{"formula": "wurtzite BeTe", "sg": "P63mc", "case": "(11-20) surface, 16.0 Å film", "xc": "PBEsol", "remark": "doubtful: it includes the strain energy of another functional's geometry", "surface energy γ [J m⁻²]": 0.5}
{"formula": "monoclinic MgP2SnS6", "sg": "C2, no. 5", "xc": "LDA", "computed energy band gap [eV]": 1.5}
{"formula": "In2AsSb", "sg": "P3m1", "case": "neutral Cu interstitial, 36-atom cell, from the pure elements", "xc": "PBEsol", "remark": "doubtful", "energy of formation [eV]": 1.1}
{"formula": "monoclinic GaAlGeO5", "sg": "Pc, no. 7", "xc": "PBE", "ΔE_f [eV per atom]": -2.1}
{"formula": "(010)-oriented orthorhombic Ta2O5 surface", "sg": "Pmmn, no. 59", "case": "6.5 Å thick", "xc": "MACE-MPA-0 (machine-learned potential)", "surface energy γ [J m⁻²]": 0.7}
{"formula": "monoclinic HfVSe4", "sg": "P2/m, no. 10", "case": "2D form, 1L", "xc": "PBE+D3(BJ)", "average distance from each atom to its closest neighbor [Å]": 2.559, "thickness between the outermost atoms [Å]": 3.252, "unit cell dimension a [Å]": 3.536, "b lattice parameter [Å]": 6.146}
{"formula": "Si2CGe", "sg": "Pmn21", "case": "(100) surface, 9.7 Å film", "xc": "PBEsol", "surface energy γ [J m⁻²]": 0.7}
{"formula": "monoclinic PtPdSe2S2", "sg": "P21/c, no. 14", "xc": "PBE", "remark": "doubtful: it includes the strain energy of another functional's geometry", "ΔE_f [eV per atom]": -0.2}
{"formula": "α-SnO", "sg": "P4/nmm, no. 129", "case": "2D form, number of layers: 4", "lab value": "SnO (P4/nmm): electron affinity 3.8 eV (printed film about 4 nm thick, UPS)", "xc": "LDA", "conduction band minimum below the vacuum level [eV]": 4.1}
{"formula": "monoclinic Cd4SSeTe2", "sg": "Cm, no. 8", "xc": "Stillinger-Weber (force field)", "G_VRH [GPa]": 25.25, "Hill-averaged Young's modulus [GPa]": 64.48, "Poisson's ratio (Voigt–Reuss–Hill average)": 0.277, "polycrystalline longitudinal sound velocity [km s⁻¹]": 3.803, "shear sound speed (polycrystalline) [km s⁻¹]": 2.112, "Debye temperature (elastic) [K]": 225.6}
{"formula": "trigonal ordered HfS1.5Te0.5", "sg": "P3m1, no. 156", "xc": "PBE", "remark": "doubtful", "density of states within about 0.4 eV of the Fermi energy [states/eV per atom]": 0.176}
{"formula": "monoclinic Li6Hf2O7", "sg": "C2/c, no. 15", "case": "vanadium at the hafnium position, 1 of 4 replaced", "xc": "PBE", "remark": "doubtful", "largest atomic spin magnetic moment [μB]": 0.938}
{"formula": "(11-20)-oriented rhombohedral ordered Si0.5Ge0.25Sn0.25 surface", "sg": "R3m, no. 160", "case": "hydrogen-terminated film, 4.1 Å thick", "xc": "HSE06", "computed direct band gap [eV]": 2.742}
{"formula": "Au4Br3Cl", "sg": "Imm2", "xc": "PBEsol", "average distance between Br and its 2 nearest neighbours [Å]": 2.406}
{"formula": "SiC", "sg": "P3m1", "case": "N substituting for C (site 1 of 5), 1 in 20", "xc": "PBE", "remark": "doubtful", "total spin moment m_s of the cell [μB]": 0.152, "largest atomic spin magnetic moment [μB]": 0.005}
{"formula": "monoclinic In5GaP3Sb3", "sg": "Pm, no. 6", "xc": "PET-MAD-S 1.6 (machine-learned potential)", "bulk modulus [GPa]": 53}
{"formula": "VZn3", "sg": "Pm-3m", "case": "(111) surface, 6.5 Å film", "xc": "LDA (VWN)", "density of states within about 0.2 eV of the Fermi energy [states/eV per atom]": 1.406}
{"formula": "Zn2SiO4", "sg": "I-42d", "case": "Sb substituting for Zn, 1 in 8", "xc": "PBE", "unit cell dimension a [Å]": 7.324, "unit-cell parameter c [Å]": 6.453, "⟨d_NN⟩ (dopant site, 4-fold coordination) [Å]": 2.275, "change in average atomic volume [%]": 4.587}
{"formula": "dhcp Pd", "lab value": "Pd (Fm-3m): volume 14.71 Å³/atom (diffraction)", "xc": "PBEsol", "atomic volume [Å³ per atom]": 15}
{"formula": "monoclinic ordered W0.25Mo0.75", "sg": "C2/m, no. 12", "xc": "MACE-MPA-0 (machine-learned potential)", "ΔE_f [eV per atom]": 0.0}
{"formula": "monoclinic ordered AlAs0.75Sb0.25", "sg": "Cm, no. 8", "case": "neutral V_Al defect (site 4 of 4), +1.2% biaxial epitaxial strain on (10-10) (ordered-phase indexing), 32-atom simulation cell", "xc": "PBEsol", "average outward movement of the atoms coordinating the defect site [Å]": -0.190, "maximum host-atom displacement [Å]": 0.465}
{"formula": "hexagonal Zr2Sc2InGa", "sg": "P-6m2, no. 187", "xc": "MACE-MPA-0 (machine-learned potential)", "G_VRH [GPa]": 44.02, "Hill-averaged Young's modulus [GPa]": 113.5, "c11 [GPa]": 140.4, "c12 [GPa]": 85.35, "c13 [GPa]": 41.46, "c33 [GPa]": 188.3}
{"formula": "L11 PtCu", "sg": "R-3m", "case": "(11-20) surface, 8.2 Å film", "xc": "PET-MAD-S 1.6 (machine-learned potential)", "surface energy γ [J m⁻²]": 2.2}
{"formula": "(110)-oriented W surface", "case": "6.7 Å thick", "xc": "PBEsol", "average distance from each atom to its closest neighbor [Å]": 2.674, "z_max − z_min of the slab's atomic positions [Å]": 4.318, "minimum interatomic distance [Å]": 2.674}
{"formula": "trigonal Hf3Ta2S6Se4", "sg": "P3m1, no. 156", "xc": "rev-vdW-DF2", "density of states within about 0.4 eV of the Fermi energy [states/eV per atom]": 0.280}
{"formula": "TaMoS3Te", "sg": "P3m1", "case": "V substituting for Ta, 1 in 4", "xc": "PBE+D3(BJ)", "density of states within about 0.4 eV of the Fermi energy [states/eV per atom]": 0.377, "spin polarization P close to the Fermi level [%]": -9.34, "total spin moment m_s of the cell [μB]": 1.339, "largest atomic spin magnetic moment [μB]": 0.790}
{"formula": "tetragonal VMoO5", "sg": "P4/n, no. 85", "case": "2D form, 1L", "xc": "HSE06", "largest atomic spin magnetic moment [μB]": 0.668}
{"formula": "tetragonal Ba2ZrSnO6", "sg": "P4/mmm, no. 123", "case": "neutral Ba_i defect, relative to the pure elements, supercell of 30 atoms", "xc": "PBE", "energy of formation [eV]": 9.8}
{"formula": "rhombohedral Al4HfZrC5", "sg": "R3m, no. 160", "xc": "PBEsol", "density of states within about 0.4 eV of the Fermi energy [states/eV per atom]": 0.159}
{"formula": "GeSi5N8", "sg": "Pm", "xc": "PBE", "computed largest E_g near the Fermi energy [eV]": 3.930, "computed electronic gap between occupied and empty levels [eV]": 3.930}
{"formula": "Si3C", "sg": "Imm2", "case": "(110) surface, 12.9 Å film", "xc": "r2SCAN", "E_vac − E_F [eV]": 4.7}
{"formula": "A15 Nb3Sn", "sg": "Pm-3n", "xc": "r2SCAN+rVV10", "density of states within about 0.4 eV of the Fermi energy [states/eV per atom]": 1.121}